First-principles data

Within r²SCAN, ThTc2Ru2B4 in #13 (without spin polarization) is found to have a formation energy from the elements of -0.51 eV/atom.
Ni2Zr3S6 in R3 was studied in r²SCAN, where its G equals 50 GPa and its E equals 126 GPa.
PbFCl-type LaSF was studied in GGA-PBE, where its calculated E_gap equals 1.49 eV. In the lab, it shows an optical gap of 2.8 eV (at an unstated temperature).
Within HSE, Lu2CdTiO6 in #6 is found to have a calculated min. direct gap of 4.49 eV.
FeRu3Sn2 in #164 was studied in GGA-PBE, where its total magnetic moment per atom equals 0.00 μB/atom.
Within GGA-PBEsol, NbPtGe in #62 (compare: elements) is found to have a volume calculated with the PBEsol functional of 15.74 Å³ per atom and a PBEsol formation energy of -0.595 eV/atom.
NbNiAl in #216 was studied in GGA-PBE, where its formation energy from the elements equals -0.37 eV/atom.
Within HSE, AgCuTiCl6 in #146 is found to have a calculated min. direct gap of 1.95 eV, a crystallographic density Dx of 2.93 g/cc and a formation energy with respect to competing phases of 40 meV atom⁻¹.
Within r²SCAN, SnGe2N4 in #82 is found to have a total magnetic moment per atom of 0.00 μB/atom.
Ba8Mn13Pd3O40 in P-1 was studied in r2SCAN+U, where its formation energy from the elements equals -2.08 eV/atom.
Within r2SCAN+rVV10, CsBr in #216 is found to have a formation energy from the elements of -1.85 eV/atom. Measurements on CsBr (Pm-3m) find a formation enthalpy of -406 kJ/mol, or -2.1 eV/atom (298 K).
alpha-Fe2O3 was studied in HSE, where its calculated min. direct gap equals 3.44 eV and its crystallographic density Dx equals 5.28 g/cc. When it is measured, the smallest direct gap is 2.58 eV (corundum, photoelectrochemical spectral response) and the density is 5.26 g/cm³ (α (hematite)).
Y3SbSe6 in #6 was studied in r2SCAN+D4, where its total magnetic moment per atom equals 0.00 μB/atom.
Within GGA-PBE, Fe12As5 in R32 is found to have a calculated E_gap of 0.00 eV.
Within r²SCAN, Cs2Zn3Se4 in #72 is found to have a calculated E_gap of 2.86 eV.
Mn3Pt5Cu2 in P4/m was studied in r²SCAN, where its calculated E_gap equals 0.00 eV.